Simulation summary

Q: What does MS2 give for CrSi [P213]?
A: The a-axis lattice constant is 4.592 Å.
In the lab, it shows a = 4.62 Å (B20 (FeSi type)).

Task: estimate the LAK result for Ti$_2$Ga [P6$_3$/mmc].
Answer: a-axis lattice constant 4.574 Å and length of lattice vector c 5.575 Å
Experiment gives it a = 4.51, c = 5.5 Å (Ni2In type, approximate composition, X-ray diffraction).

Q: What does PBE give for filled skutterudite LaFe$_4$Sb$_{12}$?
A: The a-axis lattice constant is 9.189 Å.
In the lab, it shows a = 9.139 Å (filled skutterudite).

Task: estimate the revPBE result for ZnAs2 [P21/c].
Answer: a-axis lattice constant 9.467 Å, b-axis lattice constant 7.856 Å, length of lattice vector c 8.206 Å and lattice angle β 102.54 degrees
In experiments on ZnAs2 (P21/c), a = 9.287, b = 7.691, c = 8.01 Å (X-ray diffraction, on the paper's own axes).